HSE06 gives LiScS$_2$ (R$\bar{3}$m) a calculated direct gap E$_g$,dir of 3.691 eV. HSE06 gives ScN (P-6m2) (remark: without LO-TO splitting) a highest Γ-point phonon frequency of 337 cm-1. In the lab, ScN (Fm-3m) shows a highest zone-centre phonon of 340.7 cm⁻¹ (film, spectroscopic ellipsometry). PBEsol predicts that Ti$_2$HgZnO$_6$ (R3) has a static dielectric constant κ of 30.2. r2SCAN gives AlAuPdMg$_2$ (C2/c) an E$_f$ of -0.58 eV per atom. rVV10 gives ZrLi$_2$Cl$_6$ (R$\bar{3}$) an incompressibility of 20 GPa. r2SCAN predicts that AlGaInN$_3$ (P3m1) (+1% uniaxial deformation along [0001]) has a calculated direct gap E$_g$,dir of 1.110 eV. PBEsol gives In$_4$Sc$_3$Y (I4/mmm) a N(E) within ~0.2 eV of E$_F$ of 0.878 states/eV per atom, a shear modulus (VRH average) of 35.06 GPa, a Young's modulus (Voigt–Reuss–Hill average) of 90.14 GPa, a C$_{11}$ of 100.3 GPa, a C$_{12}$ of 41.03 GPa and a C$_{13}$ of 64.55 GPa. PBEsol+DMFT predicts that Mn$_3$Sc$_2$HfGe$_3$ (Amm2) has a largest persistent d-electron local moment in the paramagnet of 2.950 μB and a maximum instantaneous local moment of a d shell of 3.263 μB. rVV10 predicts that AuBr$_3$ (P$\bar{1}$) has a calculated direct gap E$_g$,dir of 0.749 eV. HSE06 predicts that GaIn$_3$P$_3$As (Amm2) (+2% isotropic strain within the (001) plane) has a calculated direct gap E$_g$,dir of 1.005 eV, a strain-induced change in total energy of 6.118 meV per atom and an avg. in-plane stress (+ = tension) of 1.924 GPa. r2SCAN gives AgSbS (Pmn2$_1$) (lattice parameters set to CuSbS values) a N(E) within ~0.2 eV of E$_F$ of 0.304 states/eV per atom. PET-OMat-S (machine-learned potential) predicts that V4Ni (Fmmm) has a volume of 12.9 Å³ per atom. PBEsol predicts that SnPtRhMn (F$\bar{4}$3m) has a volume of 15.5 Å³ per atom. MN15-L predicts that Fe5Ga (C2/m) has a N(E) within ~0.2 eV of E$_F$ of 0.530 states/eV per atom, an electron spin polarization in an energy window around E$_F$ of -50.75 % and a largest local magnetic moment (spin contribution) of 2.864 μB. PBEsol gives Sc4Bi2AsTe (Cmmm) a volume of 24.2 Å³ per atom. HSE06 gives Co$_2$BaSb$_2$ (I4/mmm) (lattice parameters set to BaRh$_2$Sb$_2$ values) a calculated band gap of 0.00 eV. HSE06+BSE gives SrHfO3 (R-3) (+2% biaxial strain in the (0001) plane) a refractive index at λ = 589 nm from the Bethe–Salpeter equation of 2.010. HSE06 gives Hf$_2$CN$_4$ (P$\bar{3}$m1) (-2% uniaxial deformation along [0001]) a calculated band gap of 3.57 eV. PBEsol predicts that MoZnN$_2$ (P6$_3$/mmc) has a lowest optical-branch frequency at the BZ center (negative for an imaginary mode) of 67.06 cm-1, a direction-averaged optical dielectric constant of 14.16 and a directionally averaged long-wavelength refractive index of 3.763. SevenNet-0 (machine-learned potential) gives Bi$_2$Sb$_4$O$_8$S (P$\bar{1}$) a Debye temperature (elastic) of 172.6 K. PBEsol+DMFT predicts that PtAuTiMg (F$\bar{4}$3m) has a calculated band gap of 0.00 eV. r2SCAN gives LaScN2 (Cmmm) (constrained to the YScN2 lattice) a mean nearest-neighbour distance of 2.206 Å and a ⟨d$_{NN}$⟩ (La site, 6-fold coordination) of 2.423 Å. r2SCAN gives In$_4$BSb$_5$ (Imm2) a unit-cell parameter a of 4.426 Å, a b of 22.32 Å, a lattice constant c of 6.325 Å, a D$_{calc}$ of 5.736 g/cm³, a mean nearest-neighbour distance of 2.621 Å and a minimum first-shell distance around In of 2.793 Å. HSE06 predicts that InAgSe$_2$ (R$\bar{3}$m) (-1.5% uniaxial deformation along [1$\bar{1}$00]) has a strain-induced change in total energy of 1.096 meV per atom and a uniaxial tensile stress (negative in compression) of -1.196 GPa.